We ran DFT-PBEsol on La2ScAlO6 (C2/m) and found that its volume is 12 Å³ per atom.
We ran DFT-PBEsol on Ni2AgCu4 (Imm2) and found that its volume is 12 Å³ per atom.
We ran DFT-PBEsol on Ti2Co2Al (Immm) and found that its volume is 13 Å³ per atom.
When Hf3NbO8 (Cmmm) (+1.5% uniaxial strain along [010]) is calculated with DFT-r2SCAN, the volume is 11 Å³ per atom.
When wurtzite magnesium sulfide (P6_3mc) is calculated with PET-OMAD-S (machine-learned potential), the volume is 23 Å³ per atom. In experiments on MgS (Fm-3m), the volume is 17.61 Å³/atom (diffraction).
We ran DFT-HSE06 on Ba5AuZn4 (P4/mmm) (+1.5% uniaxial strain along [100]) and found that its volume is 35 Å³ per atom.
We ran PET-OMAD-S+D3(BJ) (machine-learned potential) on zirconium titanate (ZrTiO4) (I4_1md) (at 12 GPa) and found that its volume is 11 Å³ per atom.
We ran DFT (LDA) on ReFeCoGe (F-43m) and found that its volume is 12 Å³ per atom.